Calculated properties

a (101)-oriented Ti5Sb3 surface [#140] (12.0 Å film) was studied in HSE, where its computed band gap equals 0.00 eV.
Within DD-RSH-CAM, HgAl2Te2Se2 [#1] is found to have a computed band gap of 2.07 eV.
Within HISS, CaY3 [#187] is found to have a computed band gap of 0.00 eV.
Within rev-vdW-DF2, Fe4S2TeSe [P4mm] is found to have a computed band gap of 0.00 eV.
Within GGA-PBEsol, a (11-20)-oriented 6R-calcium disilicide surface [#166] (7.7 Å film) is found to have a computed band gap of 0.00 eV. In the lab, bulk CaSi2 (6-layer polytype, R-3m) shows a band gap of 0 eV (metallic, no gap).
Within r2SCAN+D3(BJ), CaBiTeSeBr [#12] is found to have a computed band gap of 1.82 eV.
Within r²SCAN, a (110)-oriented Mg3Sc4Cu surface [#123] (6.9 Å film) is found to have a computed band gap of 0.00 eV.
a (111)-oriented Pd6BBi2 surface [#225] (14.5 Å film) was studied in r²SCAN, where its computed band gap equals 0.00 eV.